Calculated properties

Compound; Symmetry; System; Functional; Remark; Result; observed
Au3AsTe3; R3m; on the lattice of Tl3AsTe3; LDA; -; theoretical energy band gap 0.00 eV; -
YSc4Pt5; P4/mmm; -; r²SCAN; -; "mass density 11.21 g/cm^3; average nearest-neighbor distance ⟨dNN⟩ 2.842 Å; length of lattice vector a 3.345 Å; c-axis length 16.48 Å; average distance from the Pt site to the atoms in its nearest-neighbour shell 3.029 Å"; -
C27H22N2O; P-1, No. 2; at a pressure of 3 GPa; r2SCAN+D3(BJ); doubtful: the cell isn't fully relaxed; V/N 7.7 A^3/atom; C27H22N2O (P-1) at ambient pressure: volume 9.21 Å³/atom (110 K, diffraction)
Lu3AlO; Pm-3m, No. 221; -; HSE06; doubtful: it includes the strain energy of another functional's geometry; enthalpy of formation -1.30 eV atom⁻¹; -
TaVSi3C5; P3m1, No. 156; -; r²SCAN; -; enthalpy of formation -0.15 eV atom⁻¹; -
SnGeAs4Se8; -; nanosheet; GGA-PBEsol; -; enthalpy of formation -0.16 eV atom⁻¹; -
C12H10CuN12; P-1, No. 2; under biaxial strain of +1.5% in the (001) plane; rVV10; -; V/N 10.7 A^3/atom; unstrained C12H10CuN12 (P-1): volume 10.92 Å³/atom (293 K, diffraction)
CdZrN2; I41/amd, No. 141; -; GGA-PBEsol; -; "mass density 7.541 g/cm^3; average nearest-neighbor distance ⟨dNN⟩ 2.223 Å; length of lattice vector a 4.530 Å; c-axis length 9.942 Å; mean bond length between the Cd site and its 6 nearest neighbours 2.444 Å"; -
TaNbNiAl5; Pmm2; -; GGA-PBEsol; -; "mean density of states in a window of roughly ±0.2 eV centred on EF 0.633 states/eV per atom; G_Hill 82.68 GPa; Hill-averaged Young's modulus 207.9 GPa; Poisson's ratio (Voigt–Reuss–Hill average) 0.257; longitudinal sound velocity vl (polycrystalline) 6.270 km s⁻¹; polycrystalline transverse sound velocity 3.586 km s⁻¹"; -
Xe (xenon); Fm-3m, No. 225; -; rVV10; -; V/N 54.2 A^3/atom; -
Y2AlSi; Amm2, No. 38; -; optB86b-vdW; -; V/N 23.1 A^3/atom; -
SnI3F; Pnma, No. 62; at a pressure of 4.5 GPa; r2SCAN+D3(BJ); -; average electron effective mass 0.33 m_0; -
MnWP2; P63/mmc; -; WC; -; "mean density of states in a window of roughly ±0.2 eV centred on EF 0.499 states/eV per atom; largest atomic spin magnetic moment 1.569 Bohr magnetons"; -
AlB2-type manganese diboride; P6/mmm, No. 191; -; LDA; not the ground state; "mean density of states in a window of roughly ±0.2 eV centred on EF 0.399 states/eV per atom; ⟨vF⟩ 4.122 10⁵ m/s; spin polarisation in the vicinity of the Fermi level -0.88 %; largest atomic spin magnetic moment 1.850 Bohr magnetons"; ordered moment 2.6 μB (powder, for Mn, neutron diffraction)
LaAg3AuSi2; Amm2, No. 38; -; SevenNet-l3i5 (machine-learned potential); -; enthalpy of formation -0.38 eV atom⁻¹; -
SnCl3Br; Pmn21; at 0.5 GPa; HSE06+D3; doubtful: two programs disagree under rev-vdW-DF2; relative change in volume ΔV/V0 -8.928 %; -